## ZrPtGeSi in Pmn21
DFT-r2SCAN results
D_calc: 9.351 g/cm³
average nearest-neighbor distance ⟨dNN⟩: 2.537 angstrom
cell parameter a: 3.985 angstrom
b-axis lattice constant: 6.224 angstrom
lattice parameter c: 5.542 angstrom

## NaIrSSe in R3m
vdW-DF2 results
hole effective mass mh* harmonically averaged over directions: 1.001 m_0

## Na2CdSnS4 in I-4, sheared by +1.12% between the [110] and [001] axes
DFT-r2SCAN results
average nearest-neighbor distance ⟨dNN⟩: 2.513 angstrom
shortest bond length from Na to its first coordination sphere: 2.727 angstrom
first-shell Na bond distance (max.): 2.832 angstrom

## CsSnSbBr6 in P312
r2SCAN0 results
theoretical direct band gap: 4.165 eV

## ordered Sc0.5In0.5N in P-3m1
DFT-PBEsol results
elastic stiffness c13: 100.2 GPa
elastic stiffness c33: 379.9 GPa
elastic stiffness c44: 108.9 GPa
ν (Hill average): 0.238
polycrystalline longitudinal elastic wave velocity vl: 7.421 km s⁻¹
aggregate shear-wave velocity VS: 4.349 km s⁻¹

## Ta2NbMo3 in P4/mmm
LAK results
enthalpy of formation: -0.2 eV atom⁻¹

## FePt2Ni in P4/mmm, +1% biaxial strain in the (001) plane
HSE03 results
magnetic moment: 1.4 μB/atom

## wurtzite GaP in P63mc, +0.8% uniaxial strain along [11-20]
DD-RSH-CAM results
theoretical bandgap energy: 2.1 eV
observed: GaP (P63mc): band gap 2.19 eV (nanostructure, film, 10 K, photoluminescence excitation)

## BaMn2P2 in P-3m1
DFT-PBEsol results
enthalpy of formation: -0.6 eV atom⁻¹

## HfRu2P2 in I4/mmm
DFT-PBEsol results
bulk modulus: 237 GPa

## gamma-TiCu in P4/nmm, ε_biax = +3% in the (110) plane
DFT-PBEsol results
cell volume per atom: 14 Å^3/atom
observed: unstrained TiCu (P4/nmm): volume 14.22 Å³/atom (diffraction)

## CaZn4Si3 in P4/mmm
DFT-HSE06 results
remark: doubtful: it includes the strain energy of another functional's geometry
enthalpy of formation: -0.1 eV atom⁻¹

## HfGeS in P4/nmm
r2SCAN-L results
N(E) within ~0.2 eV of EF: 0.165 states/eV per atom

## NbW3S8 in R-3m
rVV10 results
N(E) within ~0.4 eV of EF: 0.431 states/eV per atom
GH: 29.56 GPa
Hill-averaged Young's modulus: 73.83 GPa
elastic stiffness c11: 158.0 GPa
elastic stiffness c12: 13.62 GPa
elastic stiffness c13: 19.38 GPa

## NiCuAl in Cmcm, ε_biax = +2.4% in the (010) plane
DFT-r2SCAN results
cell volume per atom: 12 Å^3/atom

## SrCaTe2 in R-3m
DFT-r2SCAN results
cell volume per atom: 35 Å^3/atom

## SnCdS2 in P4/mmm
rev-vdW-DF2 results
cell volume per atom: 22 Å^3/atom

## CuCrO2 in Cmcm
B3PW91 results
remark: doubtful: the step to a band edge, which was taken from another method's bands, may not hold here
theoretical bandgap energy: 3.5 eV
observed: CuCrO2 (R-3m): band gap 3.2 eV

## GeSi6C7 in R3m
PET-OMAD-S (machine-learned potential) results
elastic stiffness c44: 144.1 GPa
ν (Hill average): 0.180
HV (empirical estimate): 25.55 GPa
polycrystalline longitudinal elastic wave velocity vl: 10.90 km s⁻¹
aggregate shear-wave velocity VS: 6.807 km s⁻¹
θD from elastic constants: 1018 K

## Pt4Pd3Au5 in Cm
DFT-HSE06 results
remark: doubtful
ΔE_mix vs. P-3m1 PtPd2 and P-3m1 PtAu2: -40.17 meV/atom

## ordered Ta1.5Nb2.5Pt in Amm2, sheared by +3.6% between the [010] and [100] axes
DFT-r2SCAN results
N(E) within ~0.2 eV of EF: 1.020 states/eV per atom
E_strained − E_unstrained: 3.857 meV/atom
shearing stress (τ): 2.190 GPa

## CsCu4P3 in R-3m
r2SCAN+D3(BJ)-ATM results
N(E) within ~0.2 eV of EF: 0.445 states/eV per atom

## V2MoRu in P4/mmm
WC results
remark: doubtful: it includes the strain energy of another functional's geometry
enthalpy of formation: -0.3 eV atom⁻¹

## FeAuF6 in R-3
DFT-PBEsol results
bulk modulus: 16 GPa

## In2Ga4PAs5 in Pmm2
DFT-r2SCAN results
electron effective mass: 0.05 m_0

## InGaN2 in I-42d, +1% biaxial strain in the (001) plane
GFN1-xTB (tight binding) results
cell volume per atom: 15 Å^3/atom

## LaCo2BGe in I4mm
DFT-PBEsol results
N(E) within ~0.4 eV of EF: 0.594 states/eV per atom

## LaAuInGe2 in I-4m2
MACE-MPA-0 (machine-learned potential) results
remark: without LO-TO splitting
highest-frequency Γ mode without LO–TO splitting: 204 1/cm

## ordered Ba0.5Sr0.5Ag2GeSi in Amm2
MS1 results
N(E) within ~0.4 eV of EF: 0.336 states/eV per atom

## Mg3PCl3 in Pm-3m
DFT-HSE06 results
theoretical bandgap energy: 3.3 eV

## CdSn3Se4 in P4/mmm, sheared by +1.5% between the [100] and [001] axes
DFT (LDA) results
N(E) within ~0.2 eV of EF: 0.119 states/eV per atom

## MgHgPb2P4 in I-4
DFT-HSE06 results
hole effective mass mh* harmonically averaged over directions: 0.076 m_0